First-principles data

DFT-PBE run on ruthenium cobalt silicide RuCo₃Si₈ in #166 finished: computed energy gap = 0.00 eV
rSCAN run on chromium titanium hafnium nitride CrTi₂HfN₄ in #47, (001) biaxial strain, ε = +2% finished: N(E) within ~0.2 eV of EF = 0.406 states/eV per atom, spin polarization near EF = -1.80 %, highest spin moment of any atom = 2.637 Bohr magnetons
LAK run on B2 TiRu in Pm-3m finished: volume per atom = 15.0 Å³/atom [experimental value: volume 14.47 Å³/atom (diffraction)]
revPBE run on cubic LaAlO3 in Pm-3m, +3% uniaxial strain along [001], other dimensions held finished: computed energy gap = 2.92 eV [experimental value: unstrained LaAlO3 (amorphous): band gap 5.6 eV]
DFT-PBEsol run on AlGa₆N₃As₄ in #160, (0001) biaxial strain, ε = +1% finished: volume per atom = 17.8 Å³/atom
DFT (LDA) run on cubic perovskite TiBaO₃, +1% axial strain in the [001] direction (remark: doubtful: the differences between the cells may be largely numerical noise or rounding) finished: hole effective mass (harmonic mean over directions) = 1.073 m0
DFT-PBE run on CdZn4Te5 in I-4m2, +1% biaxial strain in the (001) plane finished: volume per atom = 31.1 Å³/atom
DFT-r2SCAN run on lanthanum scandium aluminum oxide La₂ScAlO₆ in #12, (100) biaxial strain, ε = -1.5% finished: volume per atom = 11.9 Å³/atom
DFT-r2SCAN run on GaGeSbSe₄ in #119 finished: N(E) within ~0.2 eV of EF = 0.247 states/eV per atom
DFT-PBE run on CuNiSe₂S₂ in #10 finished: N(E) within ~0.2 eV of EF = 0.579 states/eV per atom
DFT-PBEsol run on Mo-Mn-Ni compound MoMnNi₂ in #47 (remark: not the ground state) finished: N(E) within ~0.4 eV of EF = 0.970 states/eV per atom, highest spin moment of any atom = 2.308 Bohr magnetons
PET-OMat-S (machine-learned potential) run on Rb2ScAgCl6 in P4/mmm finished: G_Hill = 8.07 GPa, Young's modulus (Voigt–Reuss–Hill average) = 21.47 GPa, elastic stiffness constant C11 = 24.60 GPa, elastic stiffness constant C12 = 15.11 GPa, elastic stiffness constant C13 = 16.27 GPa, elastic stiffness constant C33 = 58.55 GPa
DFT-PBEsol run on Ag-Ni-Al compound AgNiAl₃ in #156 finished: N(E) within ~0.2 eV of EF = 0.197 states/eV per atom
EAM (force field) run on Mg-Cu compound Mg₃Cu₅ in #21 (remark: without LO-TO splitting) finished: ω_max(Γ) = 397 cm⁻¹
DFT-PBE run on Ag6InSn in Pmm2, +0.5% biaxial strain in the (100) plane finished: volume per atom = 19.9 Å³/atom
PBE+D3(BJ) run on gallium aluminum oxide GaAlO₃ in #31 finished: volume per atom = 13.9 Å³/atom
WC run on Na-Li-Fe-Bi compound NaLiFe₂Bi₂ in #99 (remark: doubtful) finished: spin polarization near EF = 29.76 %
HSE06@PBE run on Al₃P₂As in #156, (0001) biaxial strain, ε = -1.6% finished: computed energy gap = 1.85 eV
DFT-PBE run on InGaAlSb3 in P3m1, +1.5% biaxial strain in the (0001) plane, other dimensions held finished: softest optical mode frequency at q = 0 (negative if unstable) = 35.45 cm⁻¹
DFT (LDA) run on β-Cu₂P₂O₇ finished: N(E) within ~0.4 eV of EF = 0.265 states/eV per atom, spin polarization near EF = -10.32 %, highest spin moment of any atom = 0.514 Bohr magnetons
LAK run on MnFeGe in P63/mmc, +1% biaxial strain in the (0001) plane, other dimensions held finished: N(E) within ~0.2 eV of EF = 0.915 states/eV per atom, spin polarization near EF = -67.75 %, highest spin moment of any atom = 3.400 Bohr magnetons
GFN1-xTB (tight binding) run on C, two-dimensional crystal, uniaxial strain of +4% in the sheet plane, transverse to the shortest primitive vector finished: softest optical mode frequency at q = 0 (negative if unstable) = 781.4 cm⁻¹
DFT-PBEsol run on Ti-Co compound TiCo in #123, at 9 GPa (remark: doubtful) finished: highest spin moment of any atom = 0.448 Bohr magnetons
DFT-PBEsol run on SiGeO₄ in #4 (remark: doubtful) finished: hole effective mass (harmonic mean over directions) = 3.413 m0
PET-OMat-S (machine-learned potential) run on Mn-Fe-Co-Pd compound MnFeCo₃Pd₃ in #99 finished: volume per atom = 13.1 Å³/atom
DFT-PBE run on Ir-Co compound IrCo₄ in #139 (remark: doubtful: it includes the strain energy of another functional's geometry) finished: formation energy per atom = 0.08 eV per atom
DFT (LDA) run on Ga₂In₃P₃As₂ in #44 finished: computed min. direct gap = 0.361 eV
DFT-PBEsol run on silver chromium oxide AgCrO₂ in #12, (010) biaxial strain, ε = -0.75% finished: maximum first-shell bond length around chromium = 1.971 Å, out-of-plane strain normal to (010) = 0.586 %
DFT-PBE run on niobium chromium arsenide Nb₆CrAs₄ in #12 finished: formation energy per atom = -0.44 eV per atom
PET-OMAD-S (machine-learned potential) run on WMoS6 in P4/mmm finished: G_Hill = 33.96 GPa, Young's modulus (Voigt–Reuss–Hill average) = 91.18 GPa, elastic stiffness constant C11 = 216.1 GPa, elastic stiffness constant C12 = 37.01 GPa, elastic stiffness constant C13 = 37.49 GPa, elastic stiffness constant C33 = 211.0 GPa
DFT-PBE run on Ba2SrTi3O9 in P4/mmm finished: a = 3.992 Å, length of lattice vector c = 11.97 Å, mass per unit volume = 5.654 g/cm^3, average nearest-neighbor distance ⟨dNN⟩ = 2.151 Å
DFT-PBEsol run on cobalt palladium chloride CoPd₅Cl₂, two-dimensional crystal finished: N(E) within ~0.2 eV of EF = 1.192 states/eV per atom, spin polarization near EF = -50.23 %, highest spin moment of any atom = 2.296 Bohr magnetons